DFT results

chalcopyrite-type ZnGeP₂ | BEEF-vdW | formation energy per atom -0.23 eV/atom; vs observed: formation enthalpy -96.7 kJ/mol
EuZn2P2 (P-3m1) | HSE06 hybrid DFT | formation energy per atom -0.82 eV/atom
magnetite (Fe3O4) (Fd-3m) | r2SCAN+U | formation energy per atom -1.65 eV/atom; vs observed: formation enthalpy -1117.1 kJ/mol (magnetite, 298 K)
matlockite-type BiOI | r2SCAN meta-GGA | formation energy per atom -1.05 eV/atom
Ag8SnSe6 (Pmn21) | optB86b-vdW (remark: it relaxed far from the starting structure) | formation energy per atom -0.10 eV/atom; vs observed: formation enthalpy -320.4 kJ/mol (298 K, EMF)
Hg₃Cs₂I₈ (#8) | BLYP (remark: it relaxed far from the starting structure) | formation energy per atom -0.69 eV/atom
NbBr₅ (#2) | PBE0 | formation energy per atom -1.00 eV/atom; vs observed: NbBr5 (phase not stated): formation enthalpy -556.1 kJ/mol (298 K)
dysprosium gallium garnet (Ga₅Dy₃O₁₂) | DFT (PBE) | formation energy per atom -2.53 eV/atom
BiTlS₂ (#166) | revPBE | formation energy per atom -0.39 eV/atom
rock-salt CaS | OFR2 | formation energy per atom -2.29 eV/atom; vs observed: formation enthalpy -473.2 kJ/mol (298 K)
chalcopyrite GaCuS₂ | optB88-vdW | formation energy per atom -0.64 eV/atom
InNd₄SbS₉ (#96) | BLYP | formation energy per atom -1.56 eV/atom
rock-salt MnO (#225) | revPBE | formation energy per atom -1.22 eV/atom; vs observed: formation enthalpy -90.8 kcal/mol (298 K)
In₃Ce (#221) | BEEF-vdW, with its ensemble's spread | formation energy per atom -0.42 eV/atom; vs observed: formation enthalpy -47.88 kcal/mol (AuCu3 type, 298 K, DTA)
Ir₃La (#166) | r2SCANh | formation energy per atom -0.61 eV/atom
crocoite (CrPbO₄) | HSE06 hybrid DFT | formation energy per atom -1.43 eV/atom; vs observed: formation enthalpy -930.9 kJ/mol, or -1.608 eV/atom (298.15 K)
Fe₂Ge₃ (#116) | r2SCAN+rVV10 | formation energy per atom 0.07 eV/atom
BaEu2ZnO5 (Pnma) | PBE0 | formation energy per atom -2.60 eV/atom
fluorite-type SrCl₂ (#225) | HSE06 hybrid DFT | formation energy per atom -2.68 eV/atom; vs observed: formation enthalpy -828.9 kJ/mol (cubic, 298 K)
1T-PtS₂, r2SCAN+rVV10 optimized structure | RPA | formation energy per atom -0.36 eV/atom; vs observed: formation enthalpy -0.376 eV/atom (298 K)
cubic ThO₂ | MACE-MPA-0 (a learned potential that was trained on PBE), at its own relaxed structure and not DFT's | formation energy per atom -3.83 eV/atom; vs observed: formation enthalpy -293.2 kcal/mol (face-centered cubic, 298 K)
ZrB12 (Fm-3m) | r2SCANh | formation energy per atom -0.22 eV/atom
Os₂La (#194) | r2SCAN+D4 | formation energy per atom -0.06 eV/atom
GdPt2 (Fd-3m) | r2SCAN, corrected for spin-orbit coupling | formation energy per atom -1.13 eV/atom; vs observed: formation enthalpy -299.9 kJ/mol (powder, direct synthesis calorimetry)
zinc-blende SiC | PBE+D3 | formation energy per atom -0.28 eV/atom; vs observed: formation enthalpy -62.7 kJ/mol (3C, 298 K)
alpha-MgH₂ | HSE06+D3 | formation energy per atom -0.25 eV/atom; vs observed: formation enthalpy -0.258 eV/atom (from hydrogen absorption/desorption, DSC and Sieverts)
pyrite-type PtSb₂ (#205) | revPBE | formation energy per atom -0.45 eV/atom; vs observed: formation enthalpy -161 kJ/mol (at 298 K, by direct synthesis calorimetry)
cubic perovskite TiCaO₃, r2SCAN-optimized structure | RPA (remark: from hcp Ti) | formation energy per atom -3.31 eV/atom; vs observed: TiCaO3 (perovskite, Pnma): formation enthalpy -1661 kJ/mol (298.15 K)
AlNaGe (#129) | LAK | formation energy per atom -0.19 eV/atom
NdB₆ (#221) | vdW-DF2 | formation energy per atom -0.47 eV/atom; vs observed: formation enthalpy -327 kJ/mol (at 298 K)
EuRu4Sb12 (Im-3) | RPBE | formation energy per atom -0.28 eV/atom
MoBr₃ (#59) | DFT (PBE) | formation energy per atom -0.60 eV/atom; vs observed: MoBr3 (phase not stated): formation enthalpy -283.7 kJ/mol (298.15 K, equilibrium measurements)